DFT results

Formula & Symmetry & Case & Functional & Bulk modulus [GPa] & measured \\
\hline
Cu & - & - & optB88-vdW & 139 & bulk modulus = 142 GPa (isothermal) \\
MgGeN2 & P3m1 & - & DFT (PBE) & 128 & - \\
KBiO2 & R-3m & on the lattice of RbBiO2 & MACE-MPA-0 (machine-learned potential) & 51 & - \\
RhAl & Pm3̄m & lattice fixed to that of NiAl & MACE-MPA-0 (machine-learned potential) & 342 & - \\
CaMgS₂ & Fd3̄m & - & PET-MAD-S 1.6 (machine-learned potential) & 70 & - \\
In₂TeS & Cm & - & PET-MAD-S 1.6 (machine-learned potential) & 25 & - \\
zinc-blende AlP & F-43m & - & DFT (PBE) & 83 & bulk modulus = 95 GPa \\
delta-WN & - & - & DFT (PBEsol) & 409 & bulk modulus = 383 GPa \\
Mn & Fm3̄m & - & DFT (PBEsol) & 311 & Mn (I-43m): bulk modulus = 131 GPa (powder, X-ray diffraction in a diamond anvil cell to 42 GPa) \\
Ag₃Cu₃Sn₂ & Amm2 & - & PET-OMat-S (machine-learned potential) & 85 & - \\
SnSi₄Ge₅ & I4̄m2 & - & GFN1-xTB (tight binding) & 74 & - \\
Sr₂HfNbO₆ & P4/mmm & - & SevenNet-l3i5 (machine-learned potential) & 165 & - \\